| Compound | Space group | System | Theory | Remark | Result | measured |
|---|---|---|---|---|---|---|
| Al1 Na2 Sc1 Se4 | P2/m | - | HSE06 | - | lattice constant a 6.685 Å; lattice constant b 3.821 Å; lattice constant c 7.263 Å; density 4.079 g/cm³; mean distance to the nearest neighbour 2.711 Å; mean distance from Se to its 6 nearest neighbours 2.821 Å | - |
| stannite Cu2CdSiTe4 | I-42m | Sb_Te center, sublattice concentration 1/16 | r2SCAN | - | lattice constant a 6.126 Å; lattice constant c 11.93 Å; mean distance from the doped site to its 4 nearest neighbours 2.601 Å; change in volume per atom -0.131 % | - |
| Mo1 O6 Y3 | R-3 | W_Mo center (site 2 of 2), sublattice concentration 1/4 | r2SCAN | - | lattice constant a 9.486 Å; lattice constant c 10.88 Å; mean distance from the doped site to its 6 nearest neighbours 2.159 Å; change in volume per atom -0.026 % | - |
| Al6 As1 Sb5 | Pmm2 | - | r2SCAN | - | lattice constant a 4.308 Å; lattice constant b 12.95 Å; lattice constant c 6.082 Å | - |
| β-CoGa | - | Ta_Co center, sublattice concentration 1/16 | r2SCAN | doubtful | lattice constant a 2.887 Å; mean distance from the doped site to its 8 nearest neighbours 2.637 Å | - |
| ordered NiTe0.5Se1.5 | C2/m | - | r²SCAN+D3(BJ) | - | lattice constant a 9.989 Å; lattice constant b 7.228 Å; lattice constant c 8.019 Å; density 7.064 g/cm³; mean distance to the nearest neighbour 2.411 Å; β of the conventional cell 128.5 ° | - |
| Mn1 N1 | I4/mmm | - | PBEsol | - | lattice constant a 2.903 Å; lattice constant c 4.040 Å | a = 2.994, c = 4.175 Å (synchrotron powder X-ray diffraction) |
| Be12Fe | I4/mmm | Pt substituting for Fe, 1 in 4 | PBEsol | - | lattice constant a 7.140 Å; lattice constant c 4.078 Å; mean distance from the doped site to its 20 nearest neighbours 2.640 Å; change in volume per atom 1.320 % | - |
| Mn2 S6 Ti1 | P-3m1 | P_S center (site 2 of 3), sublattice concentration 1/24 | rVV10 | - | lattice constant a 3.407 Å; lattice constant c 16.45 Å; mean distance from the doped site to its 3 nearest neighbours 2.368 Å; change in volume per atom -1.030 % | - |
| Al5 Co1 Cu1 Ni3 | P4mm | - | PBEsol | - | lattice constant a 2.861 Å; lattice constant c 14.48 Å | - |
| Cu3 Mg1 Sr3 | P2_1/m | - | r2SCAN | - | lattice constant a 4.381 Å; lattice constant b 14.91 Å; lattice constant c 6.189 Å | - |
| scheelite-type SrMoO4 | I4_1/a | - | r2SCAN | - | lattice constant a 5.419 Å; lattice constant c 11.98 Å | a = 5.39, c = 12.021 Å (diffraction) |
| Al5 As4 Ga1 Sb2 | P2 | - | r2SCAN | - | lattice constant a 5.847 Å; lattice constant b 5.848 Å; lattice constant c 9.214 Å | - |
| As3 Ga7 P3 Sb1 | Imm2 | - | r2SCAN | - | lattice constant a 3.988 Å; lattice constant b 3.988 Å; lattice constant c 39.49 Å | - |
| ordered Ga0.875Al0.125Sb | Cm | Sn_Ga center (site 5 of 7), sublattice concentration 1/21 | r2SCAN | - | lattice constant a 7.581 Å; lattice constant b 4.373 Å; lattice constant c 28.48 Å; mean distance from the doped site to its 4 nearest neighbours 2.840 Å; change in volume per atom 1.743 % | - |
| Ni2 Y1 Zn4 | I4/mmm | - | r2SCAN | - | lattice constant a 6.374 Å; lattice constant c 4.987 Å; density 7.670 g/cm³; mean distance to the nearest neighbour 2.515 Å; shortest distance between two atoms 2.463 Å | - |
| Ce1 Mg1 Sn2 | I-42m | - | PBEsol | - | lattice constant a 8.166 Å; lattice constant c 12.15 Å; density 6.589 g/cm³; mean distance to the nearest neighbour 3.046 Å; shortest distance between two atoms 2.964 Å | a = 8.286, c = 12.313 Å (single crystal, single-crystal X-ray diffraction) |
| C4 Cr1 Mo2 W1 | Pmm2 | - | PBEsol | - | lattice constant a 2.858 Å; lattice constant b 5.530 Å; lattice constant c 4.930 Å; density 10.14 g/cm³; mean distance to the nearest neighbour 2.124 Å; mean distance from W to its 6 nearest neighbours 2.189 Å | - |
| La2O3 | R-3c | - | HSE06 | - | lattice constant a 6.220 Å; lattice constant c 15.72 Å; density 6.163 g/cm³; mean distance to the nearest neighbour 2.394 Å; shortest distance between two atoms 2.394 Å | La2O3 (hexagonal, P-3m1): density = 6.51 g/cm³ (X-ray) |
| Al1 Pd2 Zr3 | P4/mmm | - | PBEsol | - | lattice constant a 2.994 Å; lattice constant c 12.02 Å; density 7.916 g/cm³; mean distance to the nearest neighbour 2.903 Å; shortest distance between two atoms 2.888 Å | - |
| Fe5 Ni7 | C2/m | - | PBEsol | - | lattice constant a 10.50 Å; lattice constant b 3.473 Å; lattice constant c 7.072 Å; density 8.885 g/cm³; mean distance to the nearest neighbour 2.446 Å; β of the conventional cell 90.62 ° | - |
| Se2 Te1 Zn3 | P6_3mc | - | r2SCAN | - | lattice constant a 4.108 Å; lattice constant c 20.24 Å; density 5.408 g/cm³; mean distance to the nearest neighbour 2.484 Å; shortest distance between two atoms 2.450 Å | - |
| LaZnAl | P4/nmm | - | r2SCAN | - | lattice constant a 4.378 Å; lattice constant c 7.363 Å | - |
| Cu5 Hf3 | P4/mmm | - | r2SCAN | - | lattice constant a 3.227 Å; lattice constant c 11.71 Å; density 11.62 g/cm³; mean distance to the nearest neighbour 2.665 Å; mean distance from Hf to its 9 nearest neighbours 2.755 Å | - |